At the revPBE+D3 level, α-LiZnPO₄ shows a unit cell dimension a of 17.325 Å, a cell parameter along the b axis of 9.734 Å, a c of 16.975 Å and a lattice angle β of 111.37 deg. At the r2SCAN+D4 level, monoclinic Pb₂Nb₂O₃(SeO₃)₄ (space group C2/c) shows a unit cell dimension a of 26.600 Å, a cell parameter along the b axis of 7.017 Å, a c of 7.670 Å and a lattice angle β of 94.32 deg. According to PBEsol, pyrite-type NiS₂ has a unit cell dimension a of 5.518 Å. Experimentally, it has a = 5.677 Å (pyrite). At the optB86b-vdW level, CrB (space group Cmcm) shows a unit cell dimension a of 2.915 Å, a cell parameter along the b axis of 7.815 Å and a c of 2.906 Å. Measurements on it find a = 2.967, b = 7.868, c = 2.931 Å (Guinier-Hägg X-ray diffraction, on the paper's own axes).